First-principles data

According to r2SCAN, CGe13 (space group I-4m2) has a theoretical VBM–CBM gap of 0.00 eV.
According to HSE06, B$_3$AlP$_2$As$_2$ (space group R3m, no. 160) has a theoretical VBM–CBM gap of 0.00 eV.
According to HSE06, Ba3Ti2S7 (space group I4/mmm) (at 0.5 GPa) (remark: doubtful) has a theoretical VBM–CBM gap of 0.61 eV.
According to SG4, WMoN (space group P4/nmm) has a theoretical VBM–CBM gap of 0.00 eV.
According to PBEsol, BaLuO$_6$Cl (space group P312, no. 149) has a theoretical VBM–CBM gap of 1.15 eV.
Experiment gives unstrained SiO2 (amorphous, fused silica) a band gap of 9.0 eV (298 K). According to HSE06, SiO2 (space group I41/amd) (on the lattice of GeO2) has a theoretical VBM–CBM gap of 5.64 eV.
At the HISS level, Hf$_2$Nb$_2$Al$_3$ (space group P6/mmm, no. 191) shows a theoretical VBM–CBM gap of 0.00 eV.
According to DD-r2SCANH, SrPbF$_6$ (space group Fm-3m, no. 225) has a theoretical VBM–CBM gap of 10.11 eV.
At the optB86b-vdW level, Mg$_2$LuAg (space group F-43m, no. 216) shows a theoretical VBM–CBM gap of 0.00 eV.
At the LAK level, Sn$_5$GeSi$_2$C$_2$ (space group Cm, no. 8) shows a theoretical VBM–CBM gap of 0.00 eV.
According to HSE06, Cd$_3$Nd (space group Fm-3m, no. 225) (remark: not the ground state) has a theoretical VBM–CBM gap of 0.00 eV.
At the HSE06 level, Na2LaSbTe4 (space group P2/m) shows a theoretical VBM–CBM gap of 1.33 eV.
According to RS-DDH, KMgP (space group P4/nmm) has a theoretical VBM–CBM gap of 2.72 eV.
At the r2SCAN-L level, AuInAg2 (space group P4mm) shows a theoretical VBM–CBM gap of 0.00 eV.
At the HSE06 level, CdHg$_2$Zn$_3$S$_6$ (space group Pmm2, no. 25) shows a theoretical VBM–CBM gap of 1.85 eV.
When unstrained CdGa4Sb4Te (alloy, F-43m) is measured, the band gap is 0.8 eV (300 K, handbook value). According to HSE06, CdGa$_4$Sb$_4$Te (space group R3m, no. 160) (on the lattice of CdGa4Sb4Se) has a theoretical VBM–CBM gap of 0.88 eV.
According to HSE06, BeHgZnTe$_3$ (space group Imm2, no. 44) has a theoretical VBM–CBM gap of 1.64 eV.
When LaScO3 (Pnma) is measured, the band gap is 6.0 eV (onset of optical conductivity). According to SOGGA, LaScO$_3$ (space group R3c, no. 161) has a theoretical VBM–CBM gap of 4.17 eV.
At the HSE06 level, AlTaO4 (space group I41md) shows a theoretical VBM–CBM gap of 4.31 eV.
According to N12, BiPS$_2$I$_2$ (space group Pm, no. 6) has a theoretical VBM–CBM gap of 0.92 eV.
At the HSE06 level, BaCa$_2$SeO$_6$ (space group R-3, no. 148) shows a theoretical VBM–CBM gap of 4.63 eV.
At the HSE06+D3(BJ) level, Cu$_2$VTeS$_3$ (space group Cm, no. 8) (+1.5% biaxial strain in the (001) plane) shows a theoretical VBM–CBM gap of 0.00 eV.
At the TASK level, CaAg$_2$GeS$_4$ (space group I222, no. 23) shows a theoretical VBM–CBM gap of 1.34 eV.
At the r2SCANh level, Ca$_3$S$_2$Se (space group P-3m1, no. 164) shows a theoretical VBM–CBM gap of 3.19 eV.
According to HSE06, ZrV$_2$Mo$_3$ (space group Cmmm, no. 65) (on the lattice of TiV2Mo3) has a theoretical VBM–CBM gap of 0.00 eV.
At the GW (G0W0 from LDA) level, Cs$_2$AsF$_5$ (space group I4mm, no. 107) shows a theoretical VBM–CBM gap of 7.60 eV.
At the PBEsol level, LaLuZrGa$_2$ (space group F222, no. 22) shows a theoretical VBM–CBM gap of 0.00 eV.
At the HSE06 level, ScCu$_4$Ga (space group F-43m, no. 216) shows a theoretical VBM–CBM gap of 0.00 eV.
At the r2SCAN level, Mg2CdO3 (space group P-3m1) shows a theoretical VBM–CBM gap of 2.67 eV.
As measured, unstrained InN (phase not stated) has a band gap of 0.7 eV (typical value). According to r2SCAN+SOC, B1 InN (+3% uniaxial strain along [110]) has a theoretical VBM–CBM gap of 0.23 eV.
At the LDA level, Sc$_2$SbBi (space group P6$_3$/mmc, no. 194) (at 1.5 GPa) shows a theoretical VBM–CBM gap of 0.00 eV.
As measured, Sc0.20Al0.80N (wurtzite, P63mc) has a band gap of 5.4 eV (film, optical absorption). According to PBEsol, ScAl$_4$N$_5$ (space group I-4m2, no. 119) (-2.25% uniaxial strain along [100], other dimensions held) has a theoretical VBM–CBM gap of 2.45 eV.